DFT results

pseudobrookite magnesium dititanate
functional: r²SCAN
energy of formation: -3.27 eV per atom
experiment: formation enthalpy -2509 kJ/mol (298 K, NIST-JANAF thermochemical tables)

rock-salt magnesium oxide
functional: PBE0
energy of formation: -2.81 eV per atom
experiment: formation enthalpy -601.7 kJ/mol, or -3.1181 eV/atom (298.15 K, coarse-grained)

monoclinic K2WO4 (potassium tungstate) (C2/m, No. 12)
functional: LDA
energy of formation: -2.42 eV per atom
experiment: formation enthalpy -1510.3 kJ/mol

MnP-type PdGe (Pnma)
functional: AM05
energy of formation: -0.51 eV per atom

CoSn-type RhPb
functional: vdW-DF3-opt2
energy of formation: -0.03 eV per atom
experiment: formation enthalpy -33 kJ/mol (high-temperature direct synthesis calorimetry)

spinel cadmium ferrite
functional: optB88-vdW
energy of formation: -1.35 eV per atom
experiment: formation enthalpy -1069.8 kJ/mol

triclinic NbBr5 (niobium pentabromide) (P-1, No. 2)
functional: rVV10
energy of formation: -0.86 eV per atom
experiment: NbBr5 (phase not stated): formation enthalpy -556.5 kJ/mol (298 K)

cubic LuPd3 (Pm-3m, No. 221)
functional: SCAN
energy of formation: -0.93 eV per atom

orthorhombic bismuth sulfide
functional: B3LYP
energy of formation: -0.34 eV per atom
experiment: formation enthalpy -143.1 kJ/mol, or -0.2966 eV/atom (orthorhombic, 298 K)

hexagonal Pd2Ge
functional: r²SCAN
energy of formation: -0.51 eV per atom

hexagonal Pr3Ga3Ge2O10S3 (P-62c, No. 190)
functional: rVV10
energy of formation: -2.23 eV per atom

beta-pyrochlore CsOs2O6
functional: BEEF-vdW
energy of formation: -1.22 eV per atom

orthorhombic barium hydride
functional: PBE+D3
energy of formation: -0.57 eV per atom
experiment: formation enthalpy -171.2 kJ/mol (298 K)

berthierite (FeSb2S4) (Pnma)
functional: rVV10
energy of formation: -0.28 eV per atom
experiment: formation enthalpy -256.2 kJ/mol, or -0.3793 eV/atom (298.15 K, critical compilation of equilibrium and calorimetric data)

rhombohedral titanium trifluoride
functional: r2SCAN-L
energy of formation: -3.48 eV per atom
experiment: formation enthalpy -343.1 kcal/mol (298 K)

tetragonal Fe2Ge3 (P-4c2, No. 116)
functional: r2SCAN0
energy of formation: 0.26 eV per atom

rock-salt BaTe (Fm-3m)
functional: r2SCANh
energy of formation: -2.19 eV per atom
experiment: formation enthalpy -269.6 kJ/mol

RbAuCl4 (C2/c)
functional: rev-vdW-DF2
energy of formation: -1.08 eV per atom
experiment: formation enthalpy -614 kJ/mol (isoperibol solution calorimetry)

RbCuZrSe3 (Cmcm)
functional: optB86b-vdW
energy of formation: -1.17 eV per atom

rhombohedral AgTaO3 (silver tantalate) (R3c, No. 161)
functional: r2SCAN0
energy of formation: -2.29 eV per atom

monoclinic Na2CdGe2Se6 (Cc, No. 9)
functional: PBE+D3
energy of formation: -0.58 eV per atom

Ni3Sn-type Mg3Cd
functional: revTPSS
energy of formation: -0.07 eV per atom
experiment: formation enthalpy -22.6 kJ/mol for Mg3Cd (298 K)

orthorhombic Cs2HgSn3Se8 (P2_12_12_1, No. 19)
functional: r²SCAN
energy of formation: -0.72 eV per atom

fluorite-type LaH2 (Fm-3m)
functional: rVV10
energy of formation: -0.68 eV per atom
experiment: formation enthalpy -48.3 kcal/mol (298 K)

BaSn5 (P6/mmm)
functional: vdW-DF2
energy of formation: -0.20 eV per atom

monoclinic TlAsSe2 (P2_1/c, No. 14)
functional: HSE06, corrected for spin-orbit coupling
remark: it relaxed far from the starting structure
energy of formation: -0.23 eV per atom

rock-salt LaP (Fm-3m)
functional: r2SCAN0
energy of formation: -1.97 eV per atom
experiment: formation enthalpy -72.2 kcal/mol (NaCl type)

orthorhombic Ba3Er2P4S16 (Pbcn, No. 60)
functional: optB88-vdW
energy of formation: -1.27 eV per atom

spinel cobalt chromite
functional: PBE0
energy of formation: -2.21 eV per atom
experiment: formation enthalpy -342.1 kcal/mol, or -2.119 eV/atom (298 K)

orthorhombic In4Te3 (tetraindium tritelluride) (Pnnm, No. 58)
functional: LDA
energy of formation: -0.25 eV per atom
experiment: formation enthalpy -235.5 kJ/mol (powder, 298.15 K, bomb calorimetry of the reaction with Te to InTe)

monoclinic CsSbSe2 (P2_1/c, No. 14)
functional: GGA-PBEsol
energy of formation: -0.70 eV per atom

YAG (Y3Al5O12) (Ia-3d)
functional: HSE
energy of formation: -3.42 eV per atom
experiment: formation enthalpy -7177 kJ/mol, or -3.719 eV/atom (298 K, calorimetry)